Task: estimate the DFT (r2SCAN) result for TiFeSi in P-62m, #189.
Answer: cell volume per atom 13.2 Å^3/atom
Experiment gives TiFeSi (Ima2) a volume of 13.23 Å³/atom (diffraction).

Task: estimate the DFT (r2SCAN) result for L21 Co2MnGe.
Answer: cell volume per atom 11.5 Å^3/atom

Task: estimate the revTPSS result for Sc4PdZn3 in P4/mmm.
Answer: cell volume per atom 18.0 Å^3/atom

Task: estimate the DFT (r2SCAN) result for Sc2O2S in P63/mmc, #194.
Answer: cell volume per atom 13.5 Å^3/atom
In the lab, it shows a volume of 13.43 Å³/atom (diffraction).

Q: What does r2SCAN+U give for Ba2NiWO6 in Fm-3m?
A: The cell volume per atom is 13.2 Å^3/atom.
As measured, it has a volume of 13.11 Å³/atom (diffraction).

Q: What does DFT (r2SCAN) give for TaMo2O6 in P42/mnm, #136?
A: The cell volume per atom is 11.5 Å^3/atom.

Q: What does DFT (r2SCAN) give for YAlTeO6 in P-31c?
A: The cell volume per atom is 11.9 Å^3/atom.

Q: What does DFT (r2SCAN) give for Ti3MoRh2 in P4/mmm?
A: The cell volume per atom is 15.0 Å^3/atom.

Q: What does DFT (r2SCAN) give for CuAlOSe in P4/nmm?
A: The cell volume per atom is 13.6 Å^3/atom.

Task: estimate the DFT (r2SCAN) result for Ca5B4TeO14 in P4/mnc, #128.
Answer: cell volume per atom 11.3 Å^3/atom

Q: What does DFT (r2SCAN) give for Y2WO6 in P42/mnm, #136?
A: The cell volume per atom is 13.5 Å^3/atom.
Experimentally, Y2WO6 (P212121) has a volume of 12.98 Å³/atom (diffraction).

Task: estimate the DFT (r2SCAN) result for NaYO2 in C2/c, #15.
Answer: cell volume per atom 13.6 Å^3/atom
Measurements on NaYO2 (C2/c) find a volume of 13.62 Å³/atom (diffraction).

Task: estimate the DFT (r2SCAN) result for SrSeO3 in P21/m, #11.
Answer: cell volume per atom 15.3 Å^3/atom
Experiment gives SrSeO3 (P21/m) a volume of 15.29 Å³/atom (295 K, diffraction).

Task: estimate the r2SCAN+rVV10 result for ordered AgI1.5Br0.5 in P21/m, #11.
Answer: cell volume per atom 32.6 Å^3/atom

Q: What does r2SCAN+U give for Ni2Ge3O8 in C2/m, #12?
A: The cell volume per atom is 10.2 Å^3/atom.

Q: What does DFT-PBEsol give for Sc7Ge2Te2 in Imm2, #44?
A: The cell volume per atom is 21.6 Å^3/atom.

Task: estimate the DFT (r2SCAN) result for La3Pd4Zn4 in Immm.
Answer: cell volume per atom 20.5 Å^3/atom

Q: What does DFT (r2SCAN) give for BiRu2O6 in P-31m, #162?
A: The cell volume per atom is 12.8 Å^3/atom.

Task: estimate the DFT (r2SCAN) result for Na2MgSn in P63/mmc, #194.
Answer: cell volume per atom 27.4 Å^3/atom
As measured, it has a volume of 27.85 Å³/atom (293 K, diffraction).

Q: What does DFT (r2SCAN) give for Sc4IrGa12 in Im-3m?
A: The cell volume per atom is 16.9 Å^3/atom.

Task: estimate the DFT (r2SCAN) result for SrCu2CdSn in Cm, #8 (non-spin-polarized).
Answer: cell volume per atom 22.3 Å^3/atom

Task: estimate the DFT (r2SCAN) result for BaB6 in Pm-3m, #221.
Answer: cell volume per atom 11.1 Å^3/atom
Measurements on it find a volume of 11.11 Å³/atom (diffraction).

Q: What does r2SCAN+rVV10 give for Ag3GeTe4 in I-42m, #121?
A: The cell volume per atom is 30.5 Å^3/atom.

Q: What does r2SCAN+U give for HfV2O7 in Pa-3?
A: The cell volume per atom is 17.5 Å^3/atom.
Experimentally, it has a volume of 16.77 Å³/atom (diffraction).

Q: What does DFT (r2SCAN) give for calcite-type ScBO3 in R-3c, #167?
A: The cell volume per atom is 10.0 Å^3/atom.
When ScBO3 (R-3c) is measured, the volume is 9.93 Å³/atom (diffraction).

Task: estimate the r2SCAN+U result for AgVTeO5 in P21/c, #14.
Answer: cell volume per atom 13.9 Å^3/atom

Q: What does DFT (r2SCAN) give for D019 Co3Pt in P63/mmc, #194?
A: The cell volume per atom is 12.0 Å^3/atom.

Q: What does DFT (r2SCAN) give for Sc2GeTe4 in C2/m, #12?
A: The cell volume per atom is 29.9 Å^3/atom.

Task: estimate the rev-vdW-DF2 result for Bi2GeS4 in R-3m, #166.
Answer: cell volume per atom 24.4 Å^3/atom

Q: What does DFT (r2SCAN) give for Sr2Cu3O5 in Cmmm, #65?
A: The cell volume per atom is 13.2 Å^3/atom.

Task: estimate the r2SCAN+rVV10 result for CsS4 in Pbcm, #57.
Answer: cell volume per atom 28.7 Å^3/atom

Q: What does r2SCAN+rVV10 give for Cs2Th2Te5 in Cmce, #64?
A: The cell volume per atom is 39.1 Å^3/atom.